DFT results

DFT (PBE) predicts that a two-dimensional (2D) nanosheet of GaSb₃Te₆ has a formation energy of -0.11 eV/atom. DFT (PBEsol) predicts that ordered Sc₀.₃₇₅In₀.₂₅Al₀.₃₇₅N [C2/m] (C2/m atomic arrangement with 67% mixed pairs) has an energy relative to the C2/m order with 33% unlike pairs of 12.89 meV/atom. r2SCAN+D3(BJ) gives ordered InSe₀.₅S₀.₅ [P6̄m2] (-1% (0001) biaxial strain) a lattice constant a of 3.906 Å, a lattice constant c of 16.75 Å, a density of 5.111 g/cm³, a mean distance to the nearest neighbour of 2.573 Å, a shortest distance from Se to its first shell of neighbours of 2.617 Å and a longest distance from Se to its first shell of neighbours of 2.617 Å. MACE-MPA-0 (machine-learned potential) predicts that RhPd [P4/mmm] (uniaxial strain ∥ [110]: -3.6%) has a lowest optical phonon at the zone centre (negative if imaginary) of 122.0 cm⁻¹. DFT (PBE) gives Pt8GeSi7 [Cm] (+0.5% biaxial strain in the (010) plane) a density of states within about 0.4 eV of the Fermi level of 0.265 states/eV per atom, an energy relative to the unstrained cell of 0.578 meV/atom and a mean in-plane stress, positive in tension of 1.157 GPa. TPSS gives ZrTaNb₄N₆ [P3m1] a density of states within about 0.4 eV of the Fermi level of 0.242 states/eV per atom. DFT (PBE) predicts that ordered Ta₀.₅Nb₀.₅Ru [I4/mmm] has a lowest optical phonon at the zone centre (negative if imaginary) of 105.8 cm⁻¹. PBE+U gives KSr₂V₃O₁₀ [P4/mmm] a lattice constant a of 3.753 Å and a lattice constant c of 14.99 Å. DFT (PBE) predicts that ordered In₀.₈Ga₀.₂P₀.₂As₀.₈ [I4mm] (+0.75% (001) biaxial strain) has a strain normal to the (001) plane of -0.328 %. PET-OMAD-S (machine-learned potential) gives In₃Al₃PAs₅ [P3m1] a lowest optical phonon at the zone centre (negative if imaginary) of 29.78 cm⁻¹. Experiment gives unstrained CaNiSi2O6 (C2/c) a volume of 10.88 Å³/atom (diffraction). DFT (PBE) predicts that CaNiSi₂O₆ [C2/c] (uniaxial strain ∥ [001]: -2%) has a volume of 11.2 Å³/atom. PET-OMat-S (machine-learned potential) gives Ti8CN7 [Cmmm] a formation energy of -1.68 eV/atom. Experimentally, Mg (P63/mmc) at ambient pressure has a volume of 23.79 Å³/atom (diffraction). RPBE gives hcp Mg (at 0.5 GPa) a volume of 23.3 Å³/atom. PET-MAD-S 1.6 (machine-learned potential) predicts that Ge₃C [P3̄m1] (remark: without LO-TO splitting) has a highest zone-center phonon frequency of 711 cm-1. When Zr0.5Ti0.5O2 (alloy, Pbcn) at ambient pressure is measured, the highest zone-centre phonon is 799 cm⁻¹ (Raman spectroscopy). rigid-ion Morse (force field) predicts that ordered Zr₀.₅Ti₀.₅O₂ [P4̄m2] (at 2.5 GPa) (remark: without LO-TO splitting) has a highest zone-center phonon frequency of 936 cm-1. DFT (r2SCAN) gives CuAu-ordered Ga₀.₅Al₀.₅As (uniaxial strain ∥ [001]: +2%) an energy relative to the unstrained cell of 2.450 meV/atom and a uniaxial stress, positive in tension of 1.722 GPa. As measured, MgB2 (P6/mmm) at ambient pressure has a volume of 9.68 Å³/atom (diffraction). PET-OMAD-S (machine-learned potential) gives hexagonal MgB₂ (at 6 GPa) a volume of 9.1 Å³/atom. DFT (r2SCAN) gives Li5PS4Cl2 [Amm2] (+1.5% uniaxial strain along [010], other dimensions held) a mean distance to the nearest neighbour of 2.224 Å and a shortest distance from Li to its first shell of neighbours of 2.314 Å. GW (G₀W₀@PBE) gives rocksalt MgS a computed band gap of 4.26 eV. Measurements on CaF2 (Fm-3m) find a volume of 13.59 Å³/atom (298 K, diffraction). DFT (PBEsol) gives CaF2 [Pnma] a volume of 12.2 Å³/atom. GLLB-SC gives PbZnI4 [P3m1] (+2.4% biaxial strain in the (0001) plane) a hole mass (harmonic mean over directions) of 0.699 m_e. When Ge (Fd-3m) is measured, the highest zone-centre phonon is 300 cm⁻¹ (at room temperature, by Raman spectroscopy, on intrinsic Ge). DFT (PBE) gives alpha-Ge (remark: without LO-TO splitting) a highest zone-center phonon frequency of 276 cm-1. HSE06@PBE predicts that NaH [Fm-3m] (+0.5% biaxial strain in the (001) plane) has a computed band gap of 4.83 eV. DFT (r2SCAN) predicts that PtNi₂ [P3̄m1] (remark: doubtful: it includes the strain energy of another functional's geometry) has a formation energy of -0.01 eV/atom.